Calculated properties

PBE0@PBE run on CdTe finished: computed lowest direct band-gap energy E_dir = 2.161 eV [observed: band gap = 1.44 eV (cubic, direct)]
GGA-PBEsol run on rock-salt SrO, at 9 GPa finished: bulk modulus B_0 = 133 GPa [observed: SrO (rock salt, Fm-3m) at ambient pressure: bulk modulus = 91.21 GPa (single crystal, 298 K, adiabatic, ultrasonic pulse)]
r²SCAN run on rock-salt LaTe (space group Fm-3m, no. 225), -4.5% biaxial strain in the (111) plane, other dimensions held finished: intrinsic resistivity at 300 K = 20.1 micro-ohm cm [observed: unstrained LaTe (NaCl type, Fm-3m): resistivity = 50 μΩ cm]
PET-OMat-S (machine-learned potential) run on NbSiC2 (space group P3m1) finished: formation enthalpy = 0.14 eV atom⁻¹
WC run on B2 AgCd, at 6 GPa finished: average volume per atom = 17.2 Å3/atom [observed: AgCd (Pm-3m) at ambient pressure: volume = 18.46 Å³/atom (diffraction)]
GGA-PBEsol run on beta-NiH finished: lattice parameter along the a axis = 3.669 Å, density = 8.030 g/cm³, avg. NN distance r_NN = 1.834 Å, avg. distance from Ni to its 6 NNs = 1.834 Å [observed: a = 3.74 Å (NaCl type)]
r²SCAN run on Al2AsSb (space group P-4m2, no. 115) finished: electron effective mass m* = 0.18 mₑ
GGA-PBEsol run on fluorite-type PtGa2 finished: density of electronic states g(E) within roughly 0.2 eV on either side of the Fermi level = 0.378 states/eV per atom, average band velocity magnitude at E_F = 10.62 10⁵ m/s, polycrystalline shear modulus in the Voigt-Reuss-Hill approximation = 22.80 GPa, Young's modulus (Voigt–Reuss–Hill average) = 64.61 GPa, C11 = 150.9 GPa, C12 = 119.3 GPa
r²SCAN run on L12 LaPd3 (space group Pm-3m), -3.6% biaxial strain in the (001) plane, other dimensions held (remark: doubtful) finished: density of electronic states g(E) within roughly 0.2 eV on either side of the Fermi level = 0.215 states/eV per atom
revPBE+D3(BJ) run on 3C-SiC (space group F-43m), +1% uniaxial strain along [110] (remark: doubtful: the result may have an error that comes from the set-up or the analysis) finished: electron effective mass m* = 0.30 mₑ [observed: unstrained SiC (3C, F-43m): electron mass = 0.32 m_e (conductivity)]
r²SCAN run on Nb2IrCu (space group Pmm2, no. 25) finished: density of electronic states g(E) within roughly 0.2 eV on either side of the Fermi level = 0.804 states/eV per atom, average band velocity magnitude at E_F = 3.400 10⁵ m/s, Drude plasma energy ħω_p averaged over directions = 4.645 eV, ⟨ρλ⟩ (orientational average) = 10.13 10⁻¹⁶ Ω m²
GGA-PBEsol run on WMoGe (space group P3m1, no. 156) (remark: without LO-TO splitting) finished: ω_max(Γ) = 241 cm^-1